[r2SCAN+D4] (C2H4O)2(Cl2) (space group P-1): V/N = 11.2 Å^3/atom
[r²SCAN] CsBaBr3 (space group Pnma): V/N = 45.7 Å^3/atom
[r²SCAN] CdMn3S4 (space group Pmn21): V/N = 22.4 Å^3/atom
[r²SCAN] Mg2SnS4 (space group I-4): V/N = 24.8 Å^3/atom
[r2SCAN+rVV10] RbAu (space group Pm-3m): V/N = 32.7 Å^3/atom; vs measured: volume 34.64 Å³/atom (diffraction)
[r²SCAN] Ca2YN2 (space group P-3m1): V/N = 19.9 Å^3/atom
[r2SCAN+rVV10] Ba3W2O9 (space group R-3c): V/N = 14.6 Å^3/atom; vs measured: volume 14.80 Å³/atom (diffraction)
[HSE] RbTiF4 (space group P4/mmm): V/N = 17.3 Å^3/atom
[r²SCAN] NiPdSi (space group P4/nmm), no spin: V/N = 12.6 Å^3/atom
[GGA-PBE] RbTlO2 (space group R-3m): V/N = 17.6 Å^3/atom
[r²SCAN] KBC7 (space group P-6m2), no spin: V/N = 13.1 Å^3/atom
[r²SCAN] MnZn7 (space group Fm-3m): V/N = 13.9 Å^3/atom
[r2SCAN+rVV10] HgPt2I6 (space group C2/m): V/N = 36.1 Å^3/atom
[r2SCAN+rVV10] Gd(OH)3 (space group Cmc2_1): V/N = 8.6 Å^3/atom; vs measured: Gd(OH)3 (P63/m): volume 9.00 Å³/atom (diffraction)
[r2SCAN+rVV10] RbK5S3 (space group Imm2): V/N = 34.0 Å^3/atom
[r2SCAN+U] MnSO4 (space group Cmcm): V/N = 11.6 Å^3/atom; vs measured: volume 12.09 Å³/atom (diffraction)
[r2SCAN+U+rVV10] RbCrCl3 (space group C2/c): V/N = 26.0 Å^3/atom
[r2SCAN+rVV10] Cs2BaCaSb2 (space group P4/nmm): V/N = 46.6 Å^3/atom
[GGA-PBE] Ru4Os2Cu3 (space group P-3m1): V/N = 13.5 Å^3/atom
[r2SCAN+rVV10] 1T-TiSeS: V/N = 20.7 Å^3/atom
[r²SCAN] TiRhSi (space group P-62m): V/N = 14.3 Å^3/atom
[r²SCAN] TlAgO2F2 (space group P-1): V/N = 14.1 Å^3/atom
[GGA-PBE] CaAlB3 (space group Pnma): V/N = 12.8 Å^3/atom
[optB86b-vdW] BiSeI (space group Pnma): V/N = 32.8 Å^3/atom; vs measured: volume 32.34 Å³/atom (293 K, diffraction)
[r²SCAN] Nb2WAu2 (space group P4/nmm): V/N = 17.3 Å^3/atom
[r2SCAN+U] Mn2TaMoO6 (space group P2_1/c): V/N = 11.3 Å^3/atom
[PBE0] LiLuF4 (space group I41/a): V/N = 11.6 Å^3/atom
[r2SCAN+rVV10] CuBP2Se6 (space group P1): V/N = 22.6 Å^3/atom
[r²SCAN] KBrO3 (space group R3m): V/N = 16.9 Å^3/atom; vs measured: volume 16.95 Å³/atom (diffraction)
[r²SCAN] TiMoPd6 (space group P6_3/mmc): V/N = 14.8 Å^3/atom
[r2SCAN+U+rVV10] Mn2AsCl (space group P-3m1): V/N = 21.2 Å^3/atom
[r²SCAN] SrCa2MgSn2 (space group I-42d): V/N = 35.0 Å^3/atom